{"formula": "ordered Hf0.5Zr0.5Mn2", "sg": "No. 216", "case": "-0.5% strain applied along the [110] axis", "xc": "hybrid DFT (HSE06)", "remark": "doubtful", "strain energy per atom [meV atom⁻¹]": 0.246, "applied uniaxial stress (σ > 0 for tension) [GPa]": -0.890}
{"formula": "VRuO4", "sg": "Cmmm", "xc": "PBEsol+SOC", "DOS within ~0.2 eV of EF [states/eV per atom]": 0.607}
{"formula": "Cd5SSe3Te", "sg": "R3m", "case": "at 2 GPa", "xc": "PET-OMAD-S (machine-learned potential)", "cell volume per atom [Å3/atom]": 27.5}
{"formula": "ordered Al0.5Ga1.5Se3", "sg": "No. 1", "case": "in the AlGa3S6 lattice", "xc": "DFT (r2SCAN)", "lowest optical phonon frequency at Γ (imaginary shown as negative) [cm⁻¹]": 54.07}
{"formula": "CaCo2Si2", "sg": "No. 139", "xc": "DFT (r2SCAN)", "bulk resistivity × MFP, c direction [10⁻¹⁶ Ω m²]": 12.82}
{"formula": "CoFe4Ga", "sg": "No. 123", "xc": "DFT (r2SCAN)", "cell volume per atom [Å3/atom]": 11.9}
{"formula": "Al3AsGa3P5", "sg": "No. 156", "xc": "DFT (r2SCAN)", "harmonic mean of the directional hole effective masses [m0]": 0.356}
{"formula": "CoIr10Ni", "sg": "No. 139", "xc": "DFT (r2SCAN)", "ρ_calc [g cm⁻³]": 20.60, "mean nearest-neighbor separation [Å]": 2.654, "lattice parameter along the a axis [Å]": 3.832, "c-axis lattice parameter [Å]": 22.39, "mean nearest-neighbour (NN) distance of nickel for a coordination number of 12 [Å]": 2.639, "mean nearest-neighbour (NN) distance of cobalt for a coordination number of 12 [Å]": 2.639}
{"formula": "ordered Cd0.75Hg0.25Se", "sg": "No. 160", "case": "in the Cd3HgS4 lattice", "xc": "hybrid DFT (HSE06)", "mean nearest-neighbor separation [Å]": 2.551, "average of the 4 shortest interatomic distances from the Se site [Å]": 2.553}
{"formula": "reidite (O4SiZr)", "xc": "DFT-PBEsol", "low-frequency dielectric constant": 15.7, "experiment": "O4SiZr (phase not stated): static permittivity 12 (293 K)"}
{"formula": "beta-Y2Si2O7", "sg": "C2/m", "xc": "DFT (r2SCAN)", "cell volume per atom [Å3/atom]": 13.0, "experiment": "volume 12.92 Å³/atom (280 K, diffraction)"}
{"formula": "CuPt2W", "sg": "No. 123", "case": "+1.5% biaxial strain parallel to (100)", "xc": "DFT-PBEsol", "remark": "without LO-TO splitting", "highest optical phonon frequency at Γ [cm⁻¹]": 205}
{"formula": "CsF6Rb2Rh", "sg": "No. 148", "xc": "DFT (r2SCAN)", "average electronic part of the relative permittivity": 2.285, "orientationally averaged refractive index in the long-wavelength limit": 1.512, "birefringence (ne − no)": 0.005}
{"formula": "Cs2F6RbRh", "sg": "No. 148", "xc": "DFT-PBEsol", "ΔHf [eV per atom]": -2.38}
{"formula": "ordered Ti0.25Zr0.75S0.25Se1.75", "sg": "No. 156", "xc": "TM", "remark": "doubtful: it includes the strain energy of another functional's geometry", "ΔHf [eV per atom]": -1.36}
{"formula": "Ca4GeTe5", "sg": "I4/mmm", "xc": "DFT (r2SCAN)", "remark": "doubtful", "average electronic part of the relative permittivity": 10.92, "orientationally averaged refractive index in the long-wavelength limit": 3.305}
{"formula": "Au5Tl", "sg": "No. 65", "xc": "HISS", "calculated bandgap [eV]": 0.00}
{"formula": "Ga3SiY4", "sg": "No. 8", "xc": "PET-OMat-S (machine-learned potential)", "cell volume per atom [Å3/atom]": 23.5}
{"formula": "gamma′-Co3Ti", "case": "-1.5% biaxial strain parallel to (001)", "xc": "DFT-PBEsol", "remark": "doubtful: the cells may be in different spin or electronic states, so their differences needn't come from the stated change", "magnetization M [μ_B/atom]": 0.11}
{"formula": "As2NaTa", "sg": "No. 122", "xc": "rSCAN", "harmonic mean of the directional hole effective masses [m0]": 0.633}
{"formula": "Ag2Au2La", "sg": "No. 71", "xc": "DFT (r2SCAN)", "ρ_calc [g cm⁻³]": 11.45, "mean nearest-neighbor separation [Å]": 2.762, "lattice parameter along the a axis [Å]": 4.903, "b lattice parameter [Å]": 6.630, "c-axis lattice parameter [Å]": 6.679, "mean nearest-neighbour (NN) distance of gold for a coordination number of 9 [Å]": 2.999}
{"formula": "Ru3Si4W", "sg": "No. 146", "xc": "DFT-PBEsol", "remark": "without LO-TO splitting", "highest optical phonon frequency at Γ [cm⁻¹]": 435}
{"formula": "Au3Pt", "sg": "No. 123", "xc": "DFT (r2SCAN)", "cell volume per atom [Å3/atom]": 16.9}
{"formula": "Al2GaP3", "sg": "No. 119", "case": "-2% biaxial strain parallel to (001)", "xc": "PBEsol+D3(BJ)", "cell volume per atom [Å3/atom]": 19.7}
{"formula": "LiBeBi", "sg": "P63mc", "xc": "DFT (r2SCAN)", "ρ_calc [g cm⁻³]": 6.748, "mean nearest-neighbor separation [Å]": 2.625, "lattice parameter along the a axis [Å]": 4.280, "c-axis lattice parameter [Å]": 6.979, "average of the 10 shortest interatomic distances from the Be site [Å]": 2.899}
{"formula": "Al7P2Sb5", "sg": "No. 160", "xc": "PET-MAD-S 1.6+D3(BJ) (machine-learned potential)", "c44 [GPa]": 28.77, "polycrystalline Poisson's ratio ν (Hill average)": 0.274, "empirical Vickers hardness estimate [GPa]": 4.730, "vL (polycrystal) [km/s]": 5.104, "polycrystalline transverse sound velocity [km/s]": 2.847, "Debye temperature from elastic wave velocities [K]": 317.0}
{"formula": "S5SeSn2Zr", "sg": "No. 156", "xc": "MACE-MPA-0+D3(BJ) (machine-learned potential)", "cell volume per atom [Å3/atom]": 22.4}
{"formula": "ordered Hg0.75Zn0.25Te", "sg": "No. 38", "case": "at 1 gigapascals", "xc": "MACE-MPA-0+D3(BJ) (machine-learned potential)", "remark": "without LO-TO splitting", "highest optical phonon frequency at Γ [cm⁻¹]": 167}
{"formula": "CLiSc", "sg": "No. 216", "case": "+2% strain applied along the [111] axis", "xc": "DFT (r2SCAN)", "lattice parameter along the a axis [Å]": 5.332, "ρ_calc [g cm⁻³]": 2.801, "mean nearest-neighbor separation [Å]": 2.294, "distance from lithium to the closest atom in its first coordination shell [Å]": 2.291, "longest center-to-vertex distance in the Li coordination polyhedron [Å]": 2.361, "mean lateral strain ε_lat [%]": -0.608}
{"formula": "Au2GaZr3", "sg": "No. 123", "xc": "DFT (r2SCAN)", "ΔHf [eV per atom]": -0.57}
{"formula": "ordered Na0.5K0.5H", "sg": "No. 160", "xc": "DFT (r2SCAN)", "low-frequency dielectric constant": 10.6}
{"formula": "CoHf5", "sg": "No. 123", "xc": "HISS", "cell volume per atom [Å3/atom]": 20.3}